Computed values

When Bi2TlO4F (C2/m) is calculated with B1WC, the calculated minimum direct band gap is 2.734 eV. We ran MACE-MPA-0 (machine-learned potential) on La6Zr3O2 (#139) and found that its formation energy is -0.68 eV per atom. When ScTiMn4 (F-43m) is calculated with LDA (VWN), the electronic DOS in a window of about ±0.2 eV centered on the Fermi energy is 1.378 states/eV per atom, the spin polarization near EF is 30.81 % and the maximum local spin moment is 0.421 Bohr magnetons. We ran optB88-vdW on Al5P2As2Bi (#160) and found that its Hill shear modulus is 36.77 GPa, its polycrystalline Young's modulus (Hill) is 92.48 GPa, its C11 is 117.8 GPa, its C12 is 39.30 GPa, its C13 is 31.36 GPa and its C33 is 132.7 GPa. When Sn4CdTe5 (#87) is calculated with GGA-PBEsol, the lowest ω_opt(Γ) (< 0 if imaginary) is 17.15 cm^-1. When Zr3N2O3 (#63) is calculated with HSE, the calculated energy gap is 4.08 eV. When Mn5Hg3S8 (#156) is calculated with PET-OMat-S (machine-learned potential) (remark: not the ground state; without LO-TO splitting), the highest phonon wavenumber at q = 0 (without LO–TO splitting) is 299 cm^-1. We ran PET-MAD-S 1.6 (machine-learned potential) on NaSrRhF6 (#149) and found that its lowest ω_opt(Γ) (< 0 if imaginary) is 50.23 cm^-1. We ran HISS+SOC on Ga4Al2N4SbP (#8) (remark: doubtful: the cell and its end members may not have kept one structure) and found that its ΔE_mix vs. Imm2 Ga2AlN2P and Imm2 Ga2AlN2Sb is 36.03 meV atom⁻¹. We ran HSE on BeHgMg2Te4 (#160) and found that its calculated minimum direct band gap is 1.671 eV. When Li2CaSiSe4 (#82) is calculated with r²SCAN50, the calculated minimum direct band gap is 6.241 eV. When Na3TeF (#221) (at a pressure of 6 GPa) is calculated with HLE16, the mean clamped-ion dielectric constant is 3.285, the n∞ (orientational average) is 1.813 and the extraordinary minus ordinary refractive index is 0.000. We ran HSE on Y2S2Se (Immm) (on the lattice of Sc2S2Se) and found that its calculated energy gap is 1.95 eV. We ran HSE on RbSbTe2 (R3m) and found that its formation energy is -0.55 eV per atom. When Mn2OsSi (F-43m) is calculated with HISS (remark: not the ground state), the lowest ω_opt(Γ) (< 0 if imaginary) is 163.0 cm^-1. When YBS3 (#12) (+0.75% equibiaxial strain in (001)) is calculated with GGA-PBEsol, the volume per atom is 17.7 Å^3/atom. When MoNi (P4/nmm) is calculated with r²SCAN+rVV10, the volume per atom is 13.0 Å^3/atom. When ordered AlP0.625Sb0.375 (#6) (+1.5% equibiaxial strain in (010)) is calculated with B1WC, the calculated energy gap is 1.11 eV. We ran AM05 on BaCdAu2Ga (#119) and found that its electronic DOS in a window of about ±0.2 eV centered on the Fermi energy is 0.526 states/eV per atom. When HfZrZnIn (P4mm) (on the lattice of HfTiZnIn) is calculated with GGA-PBEsol, the electronic DOS in a window of about ±0.2 eV centered on the Fermi energy is 0.742 states/eV per atom and the ⟨vF⟩ is 3.370 10⁵ m/s. When SrGa4S7 (#15) is calculated with HSE, the formation energy is -1.06 eV per atom. When Sc2NiZn (P4/mmm) is calculated with MACE-MPA-0 (machine-learned potential), the formation energy is -0.44 eV per atom. We ran GGA-PBEsol on ZnPbAs2 (#122) and found that its C33 is 79.79 GPa, its C44 is 34.56 GPa, its Poisson's ratio (Hill) is 0.297, its longitudinal sound velocity vl (polycrystalline) is 3.663 km/s, its transverse acoustic velocity vT in polycrystalline form is 1.969 km/s and its elastic-constant Debye temperature TD is 220.1 K. When coloradoite (HgTe) (-3% equibiaxial strain in (001)) is calculated with r²SCAN+SOC, the volume per atom is 34.7 Å^3/atom. When unstrained HgTe (F-43m) is measured, the volume is 33.70 Å³/atom (diffraction).